First-principles data

We ran DFT-r2SCAN on the (11-20) surface plane of MgZr2N [R3m, No. 160] (slab thickness = 8.2 Å) and found that its calculated bandgap energy is 0.00 eV.

We ran r2SCAN+rVV10 on Te substituting for Br (4-fold site) in Na2FeBr4 [Cmmm] (1 in 16) (remark: doubtful: this method may have relaxed the cell to another structure than the given one) and found that its maximum atom-resolved spin moment is 3.758 μB.

We ran DFT-r2SCAN on an Al substitutional on Zn (Al_{Zn}) in Pd9Cu2Zn [P4/mmm, No. 123] (1/4 substitution) and found that its unit-cell edge length a is 3.852 angstrom, its unit-cell edge length c is 11.53 angstrom, its average bond length at the dopant site (12 nearest neighbors) is 2.721 angstrom and its per-atom volume change ΔV/V_0 is 0.024 %.

When the (100) surface plane of HfCoSi3 [Cmmm, No. 65] (slab thickness = 3.8 Å) is calculated with vdW-DF-cx, the WF is 4.57 eV.

When a Sb substitutional on Co (Sb_{Co}) in melilite Sr2CoGe2O7 (1/4 substitution) is calculated with DD-r2SCANH (remark: doubtful: the moment doesn't fit the electron count, so bands are partly filled on this k-mesh), the calculated width of the largest electronic gap close to E_F is 4.304 eV, the calculated E_LUMO − E_HOMO is 0.000 eV, the net μ_spin per cell is 8.75 μB and the maximum atom-resolved spin moment is 2.651 μB.

We ran PET-MAD-S 1.6 (machine-learned potential) on the (001) surface plane of Ra2PdO3 [Immm, No. 71] (slab thickness = 13.5 Å) and found that its surface energy γ is 0.40 J/m^2.

We ran DFT-r2SCAN on Ca2RuIrO6 [C2/m] (remark: doubtful: the run may have ended in a false, metastable or unconverged electronic or spin state) and found that its reflectance (589 nm) is 17.79 %, its refractive index at 589 nm is 2.433, its extinction coefficient at 589 nm is 0.230 and its refractive index at 193 nm is 2.172.

When Mg4AuCu2Al [C2/m, No. 12] is calculated with HISS, the volume is 17.1 Å³ per atom.

When Nb2CN [Imm2] is calculated with DFT-r2SCAN, the formation energy is -0.85 eV atom⁻¹.

We ran DFT-r2SCAN on Ca4MnCu5Ni2As8 [I-42m, No. 121] and found that its mass per unit volume is 5.932 g/cc, its mean distance to the closest neighbouring atom is 2.571 angstrom, its unit-cell edge length a is 5.909 angstrom, its unit-cell edge length c is 20.04 angstrom, its mean separation ⟨d⟩ between copper and its 4 closest neighbors is 2.453 angstrom and its mean separation ⟨d⟩ between manganese and its 4 closest neighbors is 2.460 angstrom.

We ran DFT-PBEsol on the (110) surface plane of Sc2CoAs [Amm2, No. 38] (slab thickness = 7.8 Å) and found that its ionization potential (IP) is 3.59 eV.

We ran r2SCAN+rVV10 on a 2D slab of PbCdBr2I2 [C2/m, No. 12] (3-layer stack) and found that its calculated lowest direct bandgap is 3.139 eV.

We ran TASK on a 2D slab of WTe2 [P-6m2, No. 187] (2-layer stack) and found that its CBM depth below vacuum is 3.34 eV.

We ran PET-OMat-S (machine-learned potential) on a neutral Mn vacancy in Mn2Zn5Ga [Pbam] (32-atom cell, from the pure elements) and found that its defect formation energy is 0.54 eV.

Experimentally, undoped Cu2CdGeSe4 (I-42m) has a band gap of 1.29 eV (300 K). We ran DFT-HSE06 on Rh substituting for Ge in stannite Cu2CdGeSe4 [I-42m] (1 in 4) and found that its calculated width of the largest electronic gap close to E_F is 0.645 eV and its calculated E_LUMO − E_HOMO is 0.000 eV.

When HfSnS4 [Imma, No. 74] is calculated with DFT-r2SCAN, the hole eff. mass (directional harmonic avg.) is 0.738 m₀.

We ran r2SCAN+SOC on a Mo substitutional on Ti (Mo_{Ti}) in TiNbSi [P31m, No. 157] (1/9 substitution) and found that its density of states N(E) averaged over approximately E_F ± 0.4 eV is 0.736 states/eV per atom.

We ran r2SCAN+SOC on an As substitutional on Ge (As_{Ge}) (next to 3 Ge and 1 Sn) in ordered Sn0.6Ge0.4 [Cm, No. 8] (1/12 substitution) (remark: doubtful: it includes the strain energy of another functional's geometry) and found that its energy of substitution is 0.25 eV.

We ran MACE-MPA-0 (machine-learned potential) on KAgReBr5Cl [P1, No. 1] and found that its speed of sound (shear waves, polycrystal) is 0.974 km/s and its Debye temperature from elastic constants is 99.53 K.

We ran DFT-HSE06 on the (311) surface plane of L12 NbRu3 (slab thickness = 5.8 Å) (remark: doubtful: it includes the strain energy of another functional's geometry) and found that its surface energy γ is 3.02 J/m^2.

When the (111) surface of vacancy-ordered double perovskite Cs2SnBr6 [Fm-3m] (6.2 Å film) is calculated with DFT-r2SCAN, the ionization potential (IP) is 6.59 eV.

We ran DFT-PBEsol on a neutral vacant Sr site (Vac_{Sr}) in Sr3Ir4Sn4 [I-42m, No. 121] (33-atom supercell) and found that its density of states N(E) averaged over approximately E_F ± 0.4 eV is 0.515 states/eV per atom.

When an Ir substitutional on Co (Ir_{Co}) in InCoSb [F-43m, No. 216] (1/8 substitution) is calculated with PET-OMat-S (machine-learned potential), the energy of substitution is -0.46 eV.

When the (11-20) surface plane of ScHfN [P3m1, No. 156] (slab thickness = 4.8 Å) is calculated with optB88-vdW, the WF is 3.24 eV.